First-principles data

AgCoCaSi2 (space group I-4m2) | HSE06 | bulk modulus: 84 GPa
Ba4SbBr5 (space group C2/m) | SevenNet-l3i5 (machine-learned potential) | formation energy: -2.00 eV per atom
InAl5P3Sb3 (space group P3m1), +1.6% biaxial strain in the (0001) plane | LDA | density of states within about 0.4 eV of the Fermi level: 0.055 states/eV per atom
C20H20AsF6O4S12 (space group P-1), at 3 GPa | rVV10 | density of states within about 0.4 eV of the Fermi level: 0.066 states/eV per atom
PtSeS (space group P2/m), P2/m order with 58% unlike pairs | HSE06+D3 | calculated smallest direct gap: 1.482 eV | energy relative to the P2/m order with 67% unlike pairs: 1.974 meV/atom
Cs2PoI6 (space group Fm-3m), +4.5% biaxial strain in the (110) plane, other dimensions held | HSE12 | calculated band gap: 2.69 eV
Sn2SeS3 (space group Pmc21), on the lattice of Pb2SeS3 | r2SCAN | density of states within about 0.4 eV of the Fermi level: 0.047 states/eV per atom
Al5NiWTi (space group P2) | LDA (remark: doubtful: it includes the strain energy of another functional's geometry) | formation energy: -0.27 eV per atom
WPSe5 (space group C2/c) | optPBE-vdW | calculated band gap: 0.00 eV
trirutile copper(II) tantalate, -4.5% uniaxial strain along [110] | r2SCAN | volume: 11.2 Å³ per atom
AuK4RbAs2 (space group R-3m) | PBEsol | calculated smallest direct gap: 1.103 eV
LaBaTe2F (space group P4/nmm) | HSE06 | calculated smallest direct gap: 0.450 eV
In5La4S13 (space group Pbam) | PBEsol | elastic Debye temperature: 258.5 K
InAu6Ge (space group I4/mmm) | PBEsol | volume: 18.0 Å³ per atom
PdNbSi (space group Pnma), +2% uniaxial strain along [100], other dimensions held | HISS | calculated band gap: 0.00 eV
pseudobrookite TiSc2O5 | HSE06 | calculated band gap: 4.88 eV
alpha-Bi2SeO5 | optPBE-vdW | calculated smallest direct gap: 2.955 eV
strontium metatantalate (space group P-31m), +2.4% biaxial strain in the (10-10) plane | r2SCAN | volume: 14.9 Å³ per atom; vs experiment: unstrained SrTa2O6 (Pnma): volume = 13.12 Å³/atom (diffraction)
InCo2U (space group Fm-3m) | PBEsol (remark: doubtful) | magnetic moment: 0.17 μB per atom
Ni3Pd2Fe2 (space group C2/m) | PET-OMat-S (machine-learned potential) | lowest optical phonon at the zone centre (negative if imaginary): 122.1 cm⁻¹
rocksalt niobium carbide (space group Fm-3m) | HSE06 | bulk modulus: 332 GPa; vs experiment: bulk modulus = 296 GPa
lead telluride (space group P63/mmc) | HSE06 | onset of strong absorption (10 per μm): 1.932 eV | reflectance at 589 nm: 52.30 % | refractive index at 589 nm: 6.013 | extinction coefficient at 589 nm: 1.115 | refractive index at 193 nm: 0.820 | extinction coefficient at 193 nm: 2.193; vs experiment: PbTe (Fm-3m): refractive index = 5.63 (high-frequency optical limit)
InPt3Sc4 (space group R-3m) | AM05 (remark: doubtful: it includes the strain energy of another functional's geometry) | formation energy: -0.98 eV per atom
Ti2TaNbNi2Ge10 (space group I4/mmm) | HSE06 | density of states within about 0.4 eV of the Fermi level: 0.319 states/eV per atom
tricalcium tungstate (space group P21/c), +2.4% uniaxial strain along [100], other dimensions held | MS2 | electron effective mass: 1.13 electron masses
Pt3Sn2S4Se6 (space group P3m1) | rev-vdW-DF2 | formation energy: -0.42 eV per atom
magnesium orthosilicate (space group P-3m1), -2.4% biaxial strain in the (0001) plane | MS2 | calculated band gap: 5.44 eV; vs experiment: unstrained Mg2SiO4 (forsterite, Pnma): band gap = 8.4 eV (single crystal)
Cr2Ti2HfN5 (space group R3m), +1.6% biaxial strain in the (0001) plane | HSE12 | volume: 9.8 Å³ per atom
C18H12P4 (space group P-1), at 2 GPa | r2SCAN0 | calculated smallest direct gap: 1.685 eV
RhNiMnTa (space group I-4m2), -0.75% uniaxial strain along [001] | PBEsol | lattice constant a: 3.745 Å | lattice constant c: 7.494 Å | density: 12.56 g/cm³ | mean distance to the nearest neighbour: 2.648 Å | shortest distance from Rh to its first shell of neighbours: 2.648 Å | longest distance from Rh to its first shell of neighbours: 2.649 Å
Sn2CdO2Br2 (space group C2/m) | vdW-DF3-opt2 | volume: 22.5 Å³ per atom
2H-gallium(II) sulfide | MS1 | electron effective mass: 0.49 electron masses